Simulation summary

1. RbLiTa2O6 (R32): PBEsol computed E_gap 2.30 eV
2. PbCdSeTe (R3m), at 4.5 GPa: HSE06 computed E_gap 0.28 eV
3. Ca2ScVO6 (I4/m), +2% biaxial strain in the (001) plane: r2SCAN+rVV10 computed E_gap 1.85 eV
4. Li2MnV3O8 (R3m), at 4 GPa: PBE computed E_gap 0.27 eV
5. InAl5N6 (P3m1): PBEsol computed E_gap 1.43 eV
6. InAl2P2Sb (P3m1): HSE06 computed E_gap 1.28 eV
7. cadmium metastannate (CdSnO3) (R32), +1.5% biaxial strain in the (0001) plane: PBE+D3(BJ) (remark: doubtful: the gap is so narrow that the bands may be crossed or inverted) computed E_gap 0.14 eV; vs experiment: unstrained CdSnO3 (Pnma): optical gap = 3.0 eV (at an unstated temperature)
8. Ga2AlP3 (P3m1): PBE0@PBE computed E_gap 2.87 eV
9. TaO2F (P4/mmm): HSE06@PBE computed E_gap 3.41 eV; vs experiment: TaO2F (Pm-3m): optical gap = 4.1 eV (powder, diffuse reflectance)
10. CsBiO3 (Pm-3m), -2.4% uniaxial strain along [001]: PBEsol computed E_gap 0.00 eV
11. ferroelectric orthorhombic hafnium dioxide: PBE0 computed E_gap 6.80 eV; vs experiment: HfO2 (monoclinic, P21/c): band gap = 5.7 eV
12. TaHfC2 (P4/mmm): LDA computed E_gap 0.00 eV
13. Cs2YAsSe (P-6m2), +2% biaxial strain in the (0001) plane: PBE0 (remark: doubtful: the step to a band edge, which was taken from another method's bands, may not hold here) computed E_gap 1.16 eV
14. TaWNi6 (P-6m2), -2.4% biaxial strain in the (0001) plane: r²SCAN computed E_gap 0.00 eV
15. AgLi7O4 (Cm): LAK computed E_gap 2.87 eV
16. BaSrHfTiO6 (F-43m): LDA computed E_gap 2.46 eV
17. Hf2Ta3V2C7 (R3m), +2.4% biaxial strain in the (0001) plane: PBE computed E_gap 0.00 eV
18. In4Te2SeS, isolated sheet: HSE06@PBE computed E_gap 1.59 eV
19. hafnium trisulfide (HfS3) (P2_1/m), +4.5% biaxial strain in the (001) plane: PBE0 computed E_gap 2.90 eV; vs experiment: unstrained HfS3 (monoclinic P2_1/m, P21/m): band gap = 2.45 eV (single crystal, UV-VIS absorption)
20. HfSi2N4 (Cc): HSE06@PBE computed E_gap 3.12 eV
21. CaPt2 (Fd-3m), on the lattice of CaAl2: LDA computed E_gap 0.00 eV
22. MoSSe (P-6m2): HSE03 computed E_gap 0.98 eV; vs experiment: MoSSe (P3m1): band gap = 1.96 eV (film, 1 layer, 13 K, scanning tunnelling spectroscopy)
23. GaAl5P2Sb4 (Cm): HSE06@PBE computed E_gap 1.06 eV
24. iron diantimonide (FeSb2) (Pnnm), on the lattice of RuSb2: TPSS computed E_gap 0.00 eV; vs experiment: unstrained FeSb2 (Pnnm): band gap = 0.03 eV (single crystal, thermally activated resistivity)
25. PtCuAl4 (Cmmm): PBEsol computed E_gap 0.00 eV
26. Sc12MnCoTe4 (P-62m), at 6 GPa: AM05 computed E_gap 0.00 eV
27. MnFePtNi (Pmmm), +2.4% uniaxial strain along [100]: LDA computed E_gap 0.00 eV
28. zinc silicate (Zn2SiO4) (I-42d), +1.5% biaxial strain in the (001) plane: PBEsol computed E_gap 2.66 eV; vs experiment: unstrained Zn2SiO4 (willemite, R-3): band gap = 5.4 eV
29. tetragonal thallium monosulfide (I4/mcm): SCAN computed E_gap 0.30 eV; vs experiment: band gap = 0.9 eV
30. Cu6Cr2O8BrCl (P4mm): PBE (remark: doubtful: so small a gap may close between the k-points) computed E_gap 0.07 eV
31. GeSiN2O (Cm), -2.25% biaxial strain in the (001) plane: HSE06@PBE computed E_gap 5.23 eV
32. GaIn2N3 (P-3m1): LDA (remark: doubtful: the gap is so narrow that the bands may be crossed or inverted) computed E_gap 0.09 eV